aluminium phosphate in P-1 by DFT (r2SCAN) => calculated density 2.79 g/cc, energy relative to competing phases 20 meV/atom, crystal binding energy relative to isolated atoms 5.90 eV atom⁻¹; vs measured: AlPO4 (rhombohedral): density = 2.56 g/cm³ (298 K)
GeW2O6 in Pm by DFT (r2SCAN) => V/N 15.0 Å^3/atom
manganese monogermanide in P4/mmm by DFT (r2SCAN) => highest magnetic moment on any atom 3.81 μ_B, saturation magnetization 0.00 T, magnitude of the spin polarization at the Fermi level 0.00 %, lowest energy among non-FM spin configurations, referenced to FM -148 meV per magnetic atom; vs measured: MnGe (B20 cubic, P213): ordered moment = 1.83 μB (for Mn, 10 K, neutron powder diffraction); MnGe (B20, P213): saturation moment per atom = 0.95 μB (in a saturating field, 5 K, approximate; field-induced technical saturation above about 13 T, helimagnet, magnetization curves)
AgZn2InSe4 in I-4 by r²SCAN+rVV10 => compression modulus 61 GPa
Mn5Fe2S8 in Cm by DFT (r2SCAN) => highest magnetic moment on any atom 4.16 μ_B, saturation magnetization 0.54 T, lowest energy among non-FM spin configurations, referenced to FM -333 meV per magnetic atom
Mg6CoFe16CrO31N in P1 by DFT (r2SCAN) => V/N 10.6 Å^3/atom
Na3AgPdPtSe4 in Pmn2_1 by r²SCAN+rVV10 => V/N 21.3 Å^3/atom
CaLa2ZrSe6 in C2/c by r²SCAN+rVV10 => calculated density 5.26 g/cc, energy relative to competing phases 56 meV/atom, crystal binding energy relative to isolated atoms 5.38 eV atom⁻¹
FeNiAs in P4/nmm, (0 0 1) surface plane by DFT (r2SCAN) => vacuum work function 4.69 eV
C40 vanadium disilicide by DFT (r2SCAN) (remark: the magnetic order is undecided) => highest magnetic moment on any atom 0.18 μ_B, saturation magnetization 0.06 T, magnitude of the spin polarization at the Fermi level 16 %, lowest energy among non-FM spin configurations, referenced to FM 1 meV per magnetic atom
La2MgPtSe5 in I4/mcm by r²SCAN+rVV10 => calculated density 6.34 g/cc, energy relative to competing phases 266 meV/atom, crystal binding energy relative to isolated atoms 4.78 eV atom⁻¹, DOS at EF 0.17 per eV per atom
half-Heusler YNiSb, (2 1 0) surface plane, non-spin-polarized by DFT (r2SCAN) => γ_surf 1.42 J/m²
Sr2MoO4 in Cmce, non-spin-polarized by r²SCAN+U => calculated density 5.63 g/cc, DOS at EF 0.447 per eV per atom
Ba4Sb2S in I-42d by DD-RSH-CAM with spin-orbit coupling => calculated energy gap 1.41 eV
PdIn2Se4 in P4/mcc by r²SCAN+rVV10 => calculated density 6.01 g/cc, energy relative to competing phases 11 meV/atom, crystal binding energy relative to isolated atoms 3.51 eV atom⁻¹
HgIn2GeAs4 in I-42m by DFT (r2SCAN) => calculated density 6.18 g/cc, energy relative to competing phases 31 meV/atom, crystal binding energy relative to isolated atoms 2.77 eV atom⁻¹, DOS at EF 0.00 per eV per atom
CsCoO2 in P2_12_12_1 by hybrid DFT (HSE06) => calculated smallest direct band-gap energy Eg,dir 3.35 eV, calculated density 5.14 g/cc, energy relative to competing phases 31 meV/atom
Sr3Y2P4 in Pmc2_1 by DFT (r2SCAN) => calculated density 3.85 g/cc, energy relative to competing phases 35 meV/atom, crystal binding energy relative to isolated atoms 4.52 eV atom⁻¹, DOS at EF 0.06 per eV per atom
LiGaGeSiN4 in Pc by r²SCANh => calculated smallest direct band-gap energy Eg,dir 4.79 eV, calculated density 4.67 g/cc, energy relative to competing phases -11 meV/atom
BaCo3N2 in P-3m1 by DFT-PBEsol (remark: the magnetic order is undecided) => highest magnetic moment on any atom 0.82 μ_B, saturation magnetization 0.00 T, magnitude of the spin polarization at the Fermi level 0.00 %, lowest energy among non-FM spin configurations, referenced to FM -1 meV per magnetic atom
Sc2Fe in P-1, double counting: fixed, bands: pbesol, kelvin: 600 by PBEsol+DMFT at 600 K with a fixed double counting, paramagnetic => DMFT gap in the paramagnetic phase 0.0 eV, effective mass enhancement from dynamical mean-field theory 1.32, Sommerfeld coefficient γ per formula unit from DMFT 10.6 mJ/(mol K²), max. long-lived local moment mz (DMFT, PM phase) 0.57 μ_B, largest DMFT instantaneous on-site magnetic moment (z component) 1.89 μ_B
Sr3Y2Sb4 in P21/m by DFT (r2SCAN) => V/N 34.8 Å^3/atom
Pd5Si2F2 in P21 by DFT (r2SCAN) => formation energy per atom -1.21 eV atom⁻¹
GaAlBN3 in R3m by DFT (r2SCAN) => V/N 9.3 Å^3/atom
MnGaB in Cmmm by DFT (r2SCAN) => V/N 11.7 Å^3/atom
Gd2NbO5 in P21/c by DFT (r2SCAN) => highest magnetic moment on any atom 6.86 μ_B, saturation magnetization 0.00 T, lowest energy among non-FM spin configurations, referenced to FM -9 meV per magnetic atom
Cs12BaI14 in R-3 by DFT (r2SCAN) => elastic shear modulus 7 GPa, Young's modulus (Y) 17 GPa
Rb2AuBi in Cmcm by r²SCAN+rVV10 => magnetic moment 0.00 Bohr magnetons per atom
CuScS2 in P63/mmc by DFT (r2SCAN) => magnetic moment 0.00 Bohr magnetons per atom
monoclinic lithium iron silicate in P2_1/c by r²SCAN+U => V/N 10.4 Å^3/atom; vs measured: Li2FeSiO4 (Pmn21): volume = 10.44 Å³/atom (diffraction)
Ca3AgO4 in Pm-3m by r²SCAN+DMFT at 600 K, paramagnetic => effective mass enhancement from dynamical mean-field theory 1.03, Sommerfeld coefficient γ per formula unit from DMFT 3.1 mJ/(mol K²), largest DMFT instantaneous on-site magnetic moment (z component) 0.52 μ_B, max. long-lived local moment mz (DMFT, PM phase) 0.03 μ_B, paramagnetic DFT+DMFT gap 0.0 eV
Nb2MnB4 in Immm, double counting: fixed, bands: r2scan, kelvin: 600 by r²SCAN+DMFT at 600 K with a fixed double counting, paramagnetic => DMFT gap in the paramagnetic phase 0.0 eV, long-time local moment from DMFT 1.75 μ_B, instantaneous local moment (DFT+DMFT) 2.52 μ_B